Simulation summary

orthorhombic InAl2Sb3 (space group Imm2) | r²SCAN | mass per unit volume 4.726 g/cm^3 | average nearest-neighbour interatomic distance 2.697 Å | a 4.454 Å | length of lattice vector b 13.36 Å | length of lattice vector c 6.307 Å | mean bond length between the Al site and its 4 nearest neighbours 2.683 Å
cubic ErNbMo4 (space group F-43m), +2% uniaxial deformation along [110] | GGA-PBEsol | mass per unit volume 10.02 g/cm^3 | average nearest-neighbour interatomic distance 2.793 Å | shortest Nb–neighbor distance in the first coordination shell 3.076 Å | longest Nb bond length in the first coordination shell 3.285 Å | average Poisson strain -0.645 %
Ba2MgMoO6 (space group Fm-3m) | r²SCAN | mass per unit volume 6.147 g/cm^3 | average nearest-neighbour interatomic distance 2.136 Å | a 8.095 Å | mean bond length between the Mg site and its 6 nearest neighbours 2.116 Å; vs measured: a = 8.084 Å
tetragonal Sr2FeNbO6 (space group P4/mmm) | GGA-PBE | mass per unit volume 5.458 g/cm^3 | average nearest-neighbour interatomic distance 2.115 Å | a 3.965 Å | length of lattice vector c 8.126 Å | mean bond length between the Fe site and its 6 nearest neighbours 2.022 Å